VCuAs in P4/nmm by HSE → average DOS within approximately ±0.4 eV of the Fermi level 0.385 states/eV per atom
Ta$_{2}$WZn in P4/mmm by r²SCAN → average DOS within approximately ±0.4 eV of the Fermi level 0.450 states/eV per atom, max. Γ phonon freq. (computed cell) 220.0 cm-1
MnB$_{2}$ in P6$_{3}$/mmc by GGA-PBEsol → average DOS within approximately ±0.4 eV of the Fermi level 0.537 states/eV per atom, spin polarization near the Fermi level 30.01 %, largest on-site spin moment 0.594 μB; vs measured: MnB2 (P6/mmm): ordered moment = 2.6 μB (for Mn, by neutron diffraction)
VHfTaC$_{3}$ in P$\bar{3}$m1 by r²SCAN → average DOS within approximately ±0.4 eV of the Fermi level 0.320 states/eV per atom
1T-WS$_{2}$ by GFN1-xTB (tight binding) → average DOS within approximately ±0.4 eV of the Fermi level 0.414 states/eV per atom, max. Γ phonon freq. (computed cell) 396.0 cm-1
Hf4SnPbAs6 in I-42m, -0.8% biaxial strain in the (100) plane by HSE (remark: doubtful) → average DOS within approximately ±0.4 eV of the Fermi level 0.342 states/eV per atom
ordered In$_{2.5}$Ga$_{0.5}$S$_{4}$ in I$\bar{4}$, under 8 GPa by TM (remark: doubtful: it relaxed to a cell whose proportions differ from the given one's by over 8%) → average DOS within approximately ±0.4 eV of the Fermi level 0.291 states/eV per atom
Co$_{2}$RhNi$_{3}$Mg$_{6}$ in Immm, +1% isotropic strain within the (001) plane by r2SCAN+SOC → average DOS within approximately ±0.4 eV of the Fermi level 0.657 states/eV per atom, E$_{strain}$ 1.850 meV per atom, average in-plane stress (tensile positive) 2.117 GPa
ordered LaRuSi$_{0.25}$Ge$_{0.75}$ in I4mm by HISS → average DOS within approximately ±0.4 eV of the Fermi level 0.557 states/eV per atom, mixing enthalpy with respect to P4/nmm LaRuGe and P4/nmm LaRuSi 0.008 meV per atom
Y$_{3}$Co$_{2}$Ni in P4/mmm by PBEsol+SOC → average DOS within approximately ±0.4 eV of the Fermi level 0.694 states/eV per atom, largest on-site spin moment 0.823 μB, max. abs. orbital moment on a single atom 0.054 μB
NbMo$_{3}$ in P4/mmm by r²SCAN → average DOS within approximately ±0.4 eV of the Fermi level 0.509 states/eV per atom, max. Γ phonon freq. (computed cell) 273.2 cm-1
Ti$_{5}$Pb in P2/m by GGA-PBEsol (remark: doubtful: it relaxed to a cell whose proportions differ from the given one's by over 8%) → average DOS within approximately ±0.4 eV of the Fermi level 1.265 states/eV per atom, max. Γ phonon freq. (computed cell) 275.5 cm-1
ZrSc$_{7}$Sn$_{4}$ in I$\bar{4}$2m by r²SCAN → average DOS within approximately ±0.4 eV of the Fermi level 0.724 states/eV per atom
Hf$_{2}$ZrCrN$_{2}$ in Amm2 by HSE → average DOS within approximately ±0.4 eV of the Fermi level 0.399 states/eV per atom, spin polarization near the Fermi level 14.13 %, largest on-site spin moment 2.782 μB
CaCd$_{3}$O$_{4}$ in Pm$\bar{3}$m by GGA-PBEsol → average DOS within approximately ±0.4 eV of the Fermi level 0.175 states/eV per atom, mixing enthalpy with respect to Fm$\bar{3}$m CaO and Fm$\bar{3}$m CdO -13.76 meV per atom
AlB2-type MgB$_{2}$ by HSE → average DOS within approximately ±0.4 eV of the Fermi level 0.180 states/eV per atom
Zr$_{3}$AgAu$_{5}$Al$_{3}$ in Imm2 by LDA → average DOS within approximately ±0.4 eV of the Fermi level 0.341 states/eV per atom
B2 PdCu by WC → average DOS within approximately ±0.4 eV of the Fermi level 1.123 states/eV per atom
Ga$_{2}$Al$_{3}$O$_{8}$ in C2/m, -1% isotropic strain within the (010) plane by r²SCAN → average DOS within approximately ±0.4 eV of the Fermi level 0.367 states/eV per atom, E$_{strain}$ 2.221 meV per atom, average in-plane stress (tensile positive) -3.816 GPa
Ti3WCo2 in P4/mmm by HSE → average DOS within approximately ±0.4 eV of the Fermi level 0.580 states/eV per atom
La$_{4}$Au$_{2}$Zn$_{3}$Ag$_{3}$ in Fmm2 by SCAN+rVV10 → average DOS within approximately ±0.4 eV of the Fermi level 0.660 states/eV per atom
Pb$_{3}$SiCl$_{2}$ in C2/m by LDA → average DOS within approximately ±0.4 eV of the Fermi level 0.229 states/eV per atom, max. Γ phonon freq. (computed cell) 305.9 cm-1
AlBiTe$_{2}$ in C2/c by r²SCAN → average DOS within approximately ±0.4 eV of the Fermi level 0.328 states/eV per atom, max. Γ phonon freq. (computed cell) 302.5 cm-1
Ga7AlN5As3 in P3m1, -3% biaxial strain in the (0001) plane by HSEsol → average DOS within approximately ±0.4 eV of the Fermi level 0.056 states/eV per atom, E$_{strain}$ 24.25 meV per atom, average in-plane stress (tensile positive) -9.290 GPa
NbMo$_{2}$In$_{9}$ in Fmmm by r²SCAN → average DOS within approximately ±0.4 eV of the Fermi level 0.264 states/eV per atom, spin polarization near the Fermi level 30.59 %, max. Γ phonon freq. (computed cell) 189.8 cm-1, largest on-site spin moment 1.048 μB, mixing enthalpy with respect to I4/mmm MoIn$_{3}$ and I4/mmm NbIn$_{3}$ 4.879 meV per atom
MgYNi$_{2}$Ga$_{2}$ in C2/m by r2SCAN+rVV10 → average DOS within approximately ±0.4 eV of the Fermi level 0.583 states/eV per atom
9R-BaRuO3 in R-3m, -2.4% uniaxial strain along [11-20] by HSE (remark: doubtful: the average over energy may be far from the value at the Fermi level itself, and can even change the other way) → average DOS within approximately ±0.4 eV of the Fermi level 0.355 states/eV per atom
CrPt$_{2}$Ni in P4/mmm by r2SCAN+rVV10 → average DOS within approximately ±0.4 eV of the Fermi level 0.924 states/eV per atom, spin polarization near the Fermi level 27.16 %, largest on-site spin moment 3.025 μB
Ta$_{3}$S$_{2}$ in I4/mmm by vdW-DF3-opt2 → average DOS within approximately ±0.4 eV of the Fermi level 0.540 states/eV per atom
Mg$_{2}$PdZn in Immm by GGA-PBEsol → average DOS within approximately ±0.4 eV of the Fermi level 0.303 states/eV per atom
Y$_{3}$ZrCo$_{6}$Al$_{2}$ in R3m by GGA-PBEsol → average DOS within approximately ±0.4 eV of the Fermi level 1.071 states/eV per atom, shear modulus (VRH average) 49.94 GPa, VRH-averaged elastic modulus E 132.5 GPa, max. Γ phonon freq. (computed cell) 395.0 cm-1, mixing enthalpy with respect to R$\bar{3}$m Zr$_{2}$Co$_{3}$Al and R$\bar{3}$m Y$_{2}$Co$_{3}$Al 14.47 meV per atom, Poisson's ratio ν$_{H}$ in the Hill approximation 0.327
Ti$_{3}$Te$_{2}$ in I4/mmm by rVV10 → average DOS within approximately ±0.4 eV of the Fermi level 0.931 states/eV per atom